Computed values

Ca2InAsN4 (Pmn21) | a calculation of effective masses (r²SCAN on HSE06's structure, without spin-orbit coupling) | distance from the electrons' edge to the other spin's 0.00 eV | electrons' distance to the next band at their edge 1.79 eV | holes' least distance to the next band, among the states near their edge 0.00 eV | hole mass in the lightest direction 2.25 mₑ | hole mass in the heaviest direction 8.92 mₑ | distance from the holes' edge to the other spin's 0.00 eV
tetragonal Ba24Mn7SiO40 (I-4m2) | r²SCAN+U | density 5.81 g/cm³ | energy above competing phases 45 meV/atom
rhombohedral AlS (R3m) | r2SCAN | computed least direct gap 2.91 eV
Ag2CuPS4 (I-4) | r²SCANh | computed band gap 2.24 eV
triclinic Sr16AlGe7O32 (P1) | r²SCANh | computed band gap 1.95 eV
orthorhombic TbIrSi (Pnma) | r2SCAN | shear modulus 74 GPa | Young's modulus 190 GPa
VPd15B8 (Cm) | r2SCAN | volume 12.7 Å³ per atom
rhombohedral CdInPSe (R3m) | the study of doping limits (r²SCAN, against HSE06's band edges) | n-type doping limit below the conduction-band bottom -0.56 eV | p-type doping limit above the valence-band top 0.53 eV | lower doping limit -0.56 eV
cubic Pt3In7 (Im-3m) | PBEsol | volume 21.1 Å³ per atom; vs measured: volume 20.95 Å³/atom (293 K, diffraction)
tetragonal LiZrGa2 (P4/mmm), compare: mixture | BEEF-vdW | formation energy in BEEF-vdW -0.457 eV per atom | spread of the formation energy over BEEF-vdW's ensemble 0.070 eV per atom | spread of the energy above the mixture of its competing phases 21 meV per atom | share of the ensemble in which it lies below the mixture of its competing phases 30 %
alpha-Ga2O3 (R-3c) | r²SCAN+U | shear modulus 104 GPa | Young's modulus 271 GPa; vs measured: Ga2O3 (R-3c): Young's modulus 283.4 GPa (film, (0001) face, nanoindentation); Ga2O3 (β, C2/m): shear modulus 88 GPa (Voigt average from measured single-crystal stiffnesses)
rhombohedral CdAlSbSe (R3m) | G0W0 with spin-orbit coupling | computed band gap 1.38 eV
nordenskiöldine (CaSn(BO3)2) | a calculation of effective masses (r²SCAN on HSE06's structure, without spin-orbit coupling) | distance from the holes' edge to the other spin's 0.00 eV
trigonal ScHf2N3 (P-3m1) | r²SCAN+rVV10 | elongation of the equilibrium shape 1 | flatness of the equilibrium shape 1.01 | share of the equilibrium shape on its main form of face 93 % | mean surface energy of the equilibrium shape 1.958 J/m² | formation energy of a 5 nm particle -1.916 eV per atom | sphericity of the equilibrium shape 0.82
trigonal Ti3MoIr2 (P-3m1), (10-10) facet | r2SCAN | surface energy 2.98 J/m²
cubic Ta3Pd (Pm-3n) | r2SCAN | magnetic moment 0.00 μB per atom